DFT results

Crystal; Space group; Case; Method; Remark; Result; expt.
orthorhombic AlAs2B2P; Imm2, #44; under 15 GPa; HSE06; -; calculated E_g 1.01 eV; -
tetragonal BCo2GeLu; I4mm, #107; -; PBEsol; -; "near-Fermi-level density of states (DOS, window half-width ≈ 0.2 eV) 0.420 states/eV per atom; Voigt–Reuss–Hill shear modulus 107.6 GPa; VRH Young's modulus 265.2 GPa; elastic tensor component C11 300.6 GPa; elastic tensor component C12 123.7 GPa; elastic tensor component C13 111.2 GPa"; -
triclinic Cr2MnSe4; P-1, #2; (001)-plane biaxial strain: -3%; HSE06; -; highest spin magnetic moment among all atomic sites 4.334 Bohr magnetons; -
Sn2GeSi2; R-3m; -; HSE06; doubtful; calculated smallest direct gap 0.390 eV; -
rhombohedral Rh3SnSr2; R-3m, #166; -; vdW-DF2; -; V/N 22.9 Å³ per atom; -
Hg2GeTe4; I-4; -; MACE-MPA-0+D3(BJ) (machine-learned potential); -; V/N 32.2 Å³ per atom; -
rhombohedral O8Sr3Ta2; R-3m, #166; -; SevenNet-0 (machine-learned potential); -; enthalpy of formation -3.00 eV atom⁻¹; -
cubic Al4NbZr; F-43m, #216; (001)-plane biaxial strain: +0.5%; MS0; -; "near-Fermi-level density of states (DOS, window half-width ≈ 0.2 eV) 0.363 states/eV per atom; elastic strain energy 0.710 meV atom⁻¹; average in-plane stress (tensile positive) 1.452 GPa"; -
tetragonal ordered GaP0.25As0.25Sb0.5; P-4m2, #115; -; r2SCAN; without LO-TO splitting; ω_max(Γ) 331 1/cm; -
tetragonal niobium arsenide; I4_1md, #109; (110)-plane biaxial strain: -1%; HSE06; -; calculated E_g 0.00 eV; unstrained NbAs (I41md): band gap = 0 eV (metallic, no gap)
NaPd2H; Fd-3m; -; optB88-vdW; -; enthalpy of formation -0.21 eV atom⁻¹; -
tetragonal AgLiO4Sr2; P4/mmm, #123; -; MACE-MPA-0+D3(BJ) (machine-learned potential); -; bulk elastic modulus 86 GPa; -
SrAg2GaGe; I4mm; -; MACE-MPA-0 (machine-learned potential); -; enthalpy of formation -0.35 eV atom⁻¹; -
tetragonal ordered CsO4I0.5Br0.5; I-4m2, #119; -; HSE06; -; calculated smallest direct gap 4.640 eV; -
trigonal ordered PtSe1.2Te0.8; P3m1, #156; uniaxially strained by +1.5% along [11-20]; r²SCAN+D3(BJ); -; "near-Fermi-level density of states (DOS, window half-width ≈ 0.4 eV) 0.308 states/eV per atom; elastic strain energy 1.900 meV atom⁻¹; uniaxial stress (+ tensile, − compressive) 1.857 GPa"; -
rhombohedral Br6Li2RbSb; R-3, #148; (0001)-plane biaxial strain: +0.8%; mBEEF; -; V/N 34.9 Å³ per atom; -
rhombohedral AuK3SSe; R3c, #161; -; PBEsol; doubtful; hole effective mass (harmonic mean over directions) 2.722 m0; -
Cd2HgZnS4; R3m; +1% uniaxial strain along [1-100]; HSE06; without LO-TO splitting; ω_max(Γ) 322 1/cm; -
rhombohedral ordered Cd0.8Hg0.2S0.6Te0.4; R3m, #160; -; PET-OMat-S (machine-learned potential); without LO-TO splitting; ω_max(Γ) 270 1/cm; -
trigonal Al2AsGa2N3; P3m1, #156; -; PET-MAD-S 1.6 (machine-learned potential); -; V/N 13.2 Å³ per atom; -
monoclinic ordered K0.25Na0.75CN; Pm, #6; -; PBEsol; -; m_e* 1.91 m0; -
tetragonal In6Pt; P4/mmm, #123; -; BEEF-vdW; -; V/N 26.6 Å³ per atom; -
TaMoIr2; Cmmm; -; MS-B86bl; -; enthalpy of formation -0.47 eV atom⁻¹; -
cubic AlCo2Si; Fm-3m, #225; biaxially strained by +1.6% in the (110) plane, cell otherwise fixed; LDA; -; calculated E_g 0.00 eV; -
trigonal ordered Ge0.5SiSn0.5C; P3m1, #156; -; r2SCAN; -; enthalpy of formation 0.45 eV atom⁻¹; -
tetragonal CoP2RhY; I-4m2, #119; lattice fixed to that of CaRhCoP2; PBEsol+DMFT; -; "largest persistent d-electron local moment in the paramagnet 0.550 Bohr magnetons; highest instantaneous on-site magnetic moment of the d electrons 1.448 Bohr magnetons; ratio of the quasiparticle effective mass to the band mass 1.718"; -
tetragonal Ag2Au4Y; I4/mmm, #139; -; HSE12s; -; calculated E_g 0.00 eV; -
trigonal BeCd2Se3; P3m1, #156; -; PBEsol; -; m_e* 0.10 m0; -
α-magnesium hydride; -; under 1.5 GPa; r2SCAN; -; V/N 9.7 Å³ per atom; MgH2 (P42/mnm) at ambient pressure: volume = 10.27 Å³/atom (diffraction)
hexagonal Al3Zr4; P6/mmm, #191; -; PBEsol; -; enthalpy of formation -0.47 eV atom⁻¹; -
orthorhombic AuCuMgPd; Pmmm, #47; -; PBEsol; -; "near-Fermi-level density of states (DOS, window half-width ≈ 0.2 eV) 0.206 states/eV per atom; avg. Fermi velocity v_F 8.006 10⁵ m/s; Voigt–Reuss–Hill shear modulus 58.71 GPa; VRH Young's modulus 154.4 GPa; unscreened plasma energy averaged over polarisation directions 5.485 eV; ⟨ρλ⟩ (orientational average) 16.28 10⁻¹⁶ Ω m²"; -
orthorhombic ordered Mg0.2Cd0.4Zn0.4O; Imm2, #44; -; PBEsol; -; V/N 13.4 Å³ per atom; -